DFT-PBEsol predicts that zincblende zinc monoselenide has an atomic volume of 22 A^3/atom. In experiments on it, the volume is 22.76 Å³/atom (diffraction).
PET-OMat-S (machine-learned potential) predicts that hcp Y in P63/mmc (+0.5% biaxial strain in the (0001) plane) has an atomic volume of 33 A^3/atom. Experiment gives unstrained Y (P63/mmc) a volume of 33.01 Å³/atom (diffraction).
DFT-r2SCAN gives Tl2CdCl4 in I4/mmm an atomic volume of 30 A^3/atom.
DFT-PBEsol gives TaNbP$_{2}$ in P4/mmm, No. 123 an atomic volume of 16 A^3/atom.
PET-OMAD-S (machine-learned potential) predicts that Zr3Sc in Pm-3m has an atomic volume of 22 A^3/atom.
AM05 predicts that α-MgH2 in P42/mnm (+1% uniaxial strain along [110]) has an atomic volume of 10 A^3/atom. Measurements on unstrained MgH2 (P42/mnm) find a volume of 10.27 Å³/atom (diffraction).
SevenNet-0 (machine-learned potential) predicts that TiHfCN in P4/mmm, No. 123 has an atomic volume of 11 A^3/atom.
DFT-PBEsol predicts that marcasite-type RuAs2 in Pnnm (-2.25% biaxial strain in the (100) plane) has an atomic volume of 16 A^3/atom. Experimentally, unstrained RuAs2 (Pnnm) has a volume of 16.61 Å³/atom (diffraction).
MACE-MPA-0 (machine-learned potential) predicts that Au$_{5}$Sn in R32, No. 155 has an atomic volume of 19 A^3/atom. In the lab, it shows a volume of 17.88 Å³/atom (diffraction).
DFT-PBEsol predicts that Ruddlesden-Popper dibarium stannate has an atomic volume of 16 A^3/atom. In the lab, it shows a volume of 16.17 Å³/atom (diffraction).
DFT-PBEsol predicts that KLiTe in P4/nmm, No. 129 has an atomic volume of 29 A^3/atom. In the lab, it shows a volume of 30.12 Å³/atom (diffraction).
PET-OMAD-S (machine-learned potential) gives zinc-blende GaSb in F-43m (at 4 GPa) an atomic volume of 27 A^3/atom.